First-principles data

- boron nitride in P-6m2, +1.5% biaxial strain parallel to (0001): r²SCAN calculated Eg 4.8 eV [observed: unstrained BN (P-6m2): optical gap = 6.04 eV (deep-UV cryogenic micro-photoluminescence of the exciton)]
- CuSbF2Br2 in P4mm: PBE+D3 N(E) within ~0.2 eV of EF 0.115 states/eV per atom
- Pb2Si4C5Ge in P3m1: DFT-LDA N(E) within ~0.4 eV of EF 0.148 states/eV per atom
- CdZnIn4O8 in F-43m, +0.75% [001] uniaxial strain: HSE06@PBE calculated Eg 2.6 eV
- VMnAl2B2 in Amm2, -1% biaxial strain parallel to (001): GGA-PBEsol maximum first-shell bond length around boron 1.719 Å, strain perpendicular to the (001) plane 0.966 %
- Fe4Ni in R-3m: EAM (force field) (remark: without LO-TO splitting) ω_max(Γ) 283 cm⁻¹
- SrCa2Co2O6 in I4/mmm: PBE+U V/N 13 Å³ per atom
- TiMoCu2 in P4mm: GGA-PBEsol E_f 0.1 eV atom⁻¹